{"formula": "orthorhombic In3Al3AsSb5", "sg": "Pmm2", "xc": "MACE-MPA-0+D3(BJ) (machine-learned potential)", "Debye temperature from elastic constants [K]": 218.7}
{"formula": "orthorhombic TaNbN2", "sg": "Imm2", "xc": "LDA", "Debye temperature from elastic constants [K]": 712.4}
{"formula": "hexagonal W2CSi", "sg": "P-6m2", "xc": "r²SCAN", "Debye temperature from elastic constants [K]": 520.6}
{"formula": "VPtSi", "sg": "F-43m", "case": "on the lattice of VNiSi", "xc": "PBEsol", "Debye temperature from elastic constants [K]": 309.3}
{"formula": "tetragonal chromium nitride", "sg": "I4/mmm", "xc": "rVV10", "Debye temperature from elastic constants [K]": 779.8}
{"formula": "H4FeO2Cl2", "sg": "C2/m", "xc": "PBEsol", "Debye temperature from elastic constants [K]": 273.5}
{"formula": "TaRuCoAl", "sg": "P4mm", "xc": "r²SCAN", "Debye temperature from elastic constants [K]": 420.7}
{"formula": "LiNiSSe", "sg": "P3m1", "xc": "PET-OMat-S (machine-learned potential)", "Debye temperature from elastic constants [K]": 340.3}
{"formula": "orthorhombic Al3PAs2", "sg": "Imm2", "xc": "PET-OMat-S (machine-learned potential)", "Debye temperature from elastic constants [K]": 420.5}
{"formula": "δ′-niobium nitride", "case": "initially P63/mmc", "xc": "PBE", "Debye temperature from elastic constants [K]": 737.9, "observed": "NbN (phase not stated): Debye temperature 309 K"}
{"formula": "orthorhombic InAl5P6", "sg": "Pmm2", "xc": "PET-MAD-S 1.6 (machine-learned potential)", "Debye temperature from elastic constants [K]": 469.5}
{"formula": "bcc iron", "sg": "Im-3m", "xc": "PBEsol", "Debye temperature from elastic constants [K]": 526.5, "observed": "Debye temperature 477 K (calorimetric, limit T to 0 K)"}
{"formula": "trigonal B6AsSb5", "sg": "P3m1", "xc": "LDA", "Debye temperature from elastic constants [K]": 496.4}
{"formula": "face-centered cubic cobalt", "xc": "PBEsol", "Debye temperature from elastic constants [K]": 540.2, "observed": "Debye temperature 410 K (cubic)"}
{"formula": "tetragonal cadmium tin arsenide", "sg": "P-4m2", "xc": "PBEsol", "Debye temperature from elastic constants [K]": 215.3, "observed": "CdSnAs2 (chalcopyrite, I-42d): Debye temperature 228 K (ceramic, calorimetric, heat capacity)"}
{"formula": "monoclinic Ga6AlSb2As5", "sg": "Cm", "xc": "PET-OMAD-S (machine-learned potential)", "Debye temperature from elastic constants [K]": 292.6}